With PBEsol, we obtain for rhombohedral potassium metaniobate ((0001)-plane biaxial strain: +1%) a calculated Eg (direct) of 2.890 eV. With PBE0@PBE, we obtain for MoSeTe (space group P-3m1) ((0001)-plane biaxial strain: +1.2%) a calculated Eg (direct) of 2.315 eV. Calculations on ZrGeTe4 (space group Cmc2_1) with r2SCAN+D3(BJ) yield a calculated Eg (direct) of 0.557 eV. Calculations on zinc telluride with PBEsol+D3(BJ)+SOC yield a calculated Eg (direct) of 1.118 eV. Experiment gives it a band gap of 2.26 eV. With PBEsol, we obtain for a sheet of HfSnS4 a calculated Eg (direct) of 0.976 eV. With LAK, we obtain for trimanganese tetroxide (space group Fdd2) a calculated Eg (direct) of 1.203 eV. Calculations on In2GeSiO7 (space group Cm) ((001)-plane biaxial strain: -2%) with HSE06@PBE yield a calculated Eg (direct) of 4.543 eV. Calculations on a sheet of WMoS4 (+2% uniaxial strain in its plane, at right angles to a shortest lattice vector) with HSE06@PBE yield a calculated Eg (direct) of 2.171 eV. Calculations on HgCdS2 (space group P6_3mc) (lattice parameters set to HgZnS2 values) with PBE yield a calculated Eg (direct) of 0.407 eV. Calculations on ZrSn2PtSe8 (space group C2/m) with HSEsol yield a calculated Eg (direct) of 0.690 eV. Calculations on an ultrathin sheet of ZrPtS4 with PBEsol yield a calculated Eg (direct) of 1.014 eV. With HSE06@PBE, we obtain for CsKAgSbCl6 (space group P4/nmm) a calculated Eg (direct) of 3.070 eV. With PBE, we obtain for 4H-carborundum (space group P6_3mc) a calculated Eg (direct) of 3.349 eV. In experiments on SiC (cubic, F-43m), the smallest direct gap is 6.0 eV (300 K). With LDA, we obtain for In6GaAlN8 (space group Pm) (external pressure of 3 GPa) (remark: doubtful: the gap is so narrow that the bands may be crossed or inverted) a calculated Eg (direct) of 0.059 eV. With LDA, we obtain for alpha-MgH2 (space group P42/mnm) a calculated Eg (direct) of 4.377 eV. With HSE06@PBE, we obtain for InAl2P3 (space group Pmm2) ((010)-plane biaxial strain: -2.4%) a calculated Eg (direct) of 1.921 eV.